Computed values

rock-salt GaP [Fm-3m, cubic] was studied in r2SCAN (remark: doubtful: it includes the strain energy of another functional's geometry), where its total energy per atom referenced to the zinc-blende (B3) structure equals 470.0 meV/atom.

HfTi2VO8 [Cm, monoclinic] was studied in PBEsol, where its maximum atom-resolved spin moment equals 0.901 μB.

NiAgCuAl [F-43m, cubic] was studied in SevenNet-0 (machine-learned potential), where its volume equals 13.6 A^3/atom.

Within PET-MAD-S 1.6 (machine-learned potential), Hg5S4Se [R3m, rhombohedral] is found to have a single-crystal elastic constant C44 of 10.49 GPa, a VRH Poisson's ratio of 0.389, a polycrystalline longitudinal elastic wave velocity v_l of 3.029 km s⁻¹, a shear sound speed (polycrystalline) of 1.290 km s⁻¹ and a Θ_D (elastic) of 145.0 K.

Within spline MEAM (force field), R8 Si (+1% biaxial strain in the (0001) plane) (remark: doubtful: this method may have relaxed the cell to another structure than the given one) is found to have a strain energy per atom of 2.403 meV/atom and a mean biaxial stress (tension positive) of 2.006 GPa.

Within PBEsol, Ta4NbN5 [Amm2, orthorhombic] (-3% biaxial strain in the (001) plane) is found to have a unit-cell parameter a of 2.782 angstrom, a unit cell dimension b of 2.838 angstrom, a c of 25.79 angstrom, a density of 14.47 g/cm^3, a mean NN distance of 2.171 angstrom and a min. Nb–1NN distance of 2.176 angstrom.

Within LDA, Ge8SSe7 [Cm] (-0.75% uniaxial strain along [010]) is found to have a theoretical bandgap of 0.67 eV.

Within LDA, anti-rutile Ti2N (-3% uniaxial strain along [100]) is found to have an electronic density of states near the Fermi level (within about 0.2 eV) of 0.474 states/eV per atom, a strain energy per atom of 7.231 meV/atom and a tension-positive uniaxial stress of -6.480 GPa.

Ba2FeTaO6 [P4/mmm, tetragonal] was studied in PBE, where its volume equals 13.8 A^3/atom.

Within rev-vdW-DF2, PtSnNb2Se8 [P3m1, trigonal] is found to have a density of 6.818 g/cm^3, a mean NN distance of 2.621 angstrom, a unit-cell parameter a of 3.646 angstrom, a c of 23.93 angstrom and an average Nb-site bond length (6 nearest neighbors) of 2.642 angstrom.

Within PET-MAD-S 1.6 (machine-learned potential), GePbCSn [Pmm2, orthorhombic] (remark: doubtful: it relaxed to a cell whose proportions differ from the given one's by over 8%) is found to have a formation enthalpy of 0.77 eV/atom.

Within PBEsol, CdZnHg2Te4 [P-42m, tetragonal] (+2% uniaxial strain along [001]) is found to have a min. optical phonon freq. at Γ (imag. as negative) of 18.22 1/cm.

GaAlN2 [R-3m, rhombohedral] (at 6 GPa) was studied in PBEsol, where its unit-cell parameter a equals 2.903 angstrom, its c equals 14.22 angstrom, its density equals 5.986 g/cm^3, its mean NN distance equals 2.039 angstrom, its min. Ga–1NN distance equals 2.082 angstrom and its largest Ga–ligand distance in the first coordination shell equals 2.082 angstrom.

YLuSi2O7 [C2] (+0.8% biaxial strain in the (001) plane) was studied in PBE (remark: doubtful), where its hole effective mass (harmonic mean over directions) equals 2.507 m0.

Within PBE, high quartz (SiO2) (+1% biaxial strain in the (0001) plane) (remark: doubtful) is found to have a hole effective mass (harmonic mean over directions) of 2.485 m0.

Within PBEsol, Ga2PAs [P3m1] is found to have a hole effective mass (harmonic mean over directions) of 0.155 m0.

Within r2SCAN, Si5C3Ge2 [I-4m2, tetragonal] (at 3 GPa) is found to have a theoretical bandgap of 0.00 eV.

Within PBE, ZrHfPtSe6 [R3] (remark: doubtful: it includes the strain energy of another functional's geometry) is found to have a formation enthalpy of -0.99 eV/atom.

GaAlP2 [R3m, rhombohedral] (-1.2% biaxial strain in the (0001) plane) was studied in PBEsol, where its volume equals 19.9 A^3/atom.

SnO2 [I41/amd, tetragonal] (on the lattice of TiO2) was studied in GW (G₀W₀@PBE), where its theoretical E_g (direct) equals 6.396 eV. When unstrained SnO2 (tetragonal, P42/mnm) is measured, the band gap is 3.54 eV (300 K).

Within PBEsol, HfSi5N8 [I-4, tetragonal] is found to have an electron effective mass of 0.82 m0.

Within HSE06@PBE, Ruddlesden-Popper Sr2SnO4 [I4/mmm] (-0.8% biaxial strain in the (110) plane) is found to have a theoretical bandgap of 4.57 eV. When unstrained Sr2SnO4 (Cmce) is measured, the optical gap is 4.6 eV (roughly, at an unstated temperature, by optical absorption).

Within r2SCAN, Ta2Nb2CN3 [I4/mmm, tetragonal] (at 2.5 GPa) is found to have a unit-cell parameter a of 4.411 angstrom, a c of 8.846 angstrom, a density of 11.61 g/cm^3, a mean NN distance of 2.186 angstrom, a min. Ta–1NN distance of 2.205 angstrom and a largest Ta–ligand distance in the first coordination shell of 2.211 angstrom.

Within PBEsol, a sheet of ScSbSeTe2 (remark: without LO-TO splitting) is found to have a highest phonon wavenumber at q = 0 (without LO–TO splitting) of 252 1/cm.

IrNi5Cu2Al8 [Cmmm] (-2.4% uniaxial strain along [100]) was studied in PBEsol, where its theoretical bandgap equals 0.00 eV.

Within PBE, ScInGa2O6 [Cm, monoclinic] is found to have a unit-cell parameter a of 12.90 angstrom, a unit cell dimension b of 3.237 angstrom, a c of 6.136 angstrom, a density of 5.265 g/cm^3, a mean NN distance of 1.954 angstrom and a β (conventional cell) of 103.4 deg.

Within Stillinger-Weber (force field), a nanosheet of W2Se3S (+1% uniaxial strain along a shortest lattice vector) is found to have a strain energy per atom of 1.160 meV/atom and a 2D uniaxial stress σ (positive in tension) of 1.213 N/m.

Within WC, Ir2PtCuAl8 [C222, orthorhombic] (remark: doubtful: it includes the strain energy of another functional's geometry) is found to have a formation enthalpy of -0.53 eV/atom.

Within revPBE, Sc2Ge2Se5 [P-3m1, trigonal] (remark: doubtful: it includes the strain energy of another functional's geometry) is found to have a formation enthalpy of -0.95 eV/atom.

RuCu3 [P4/mmm, tetragonal] was studied in PBEsol, where its min. optical phonon freq. at Γ (imag. as negative) equals 117.0 1/cm.

NaBiSe2 [R-3m] was studied in MACE-MPA-0 (machine-learned potential), where its formation enthalpy equals -0.75 eV/atom.

Within r2SCAN, CsCl-type TiAu is found to have a total magnetic moment per atom of 0.62 μB per atom.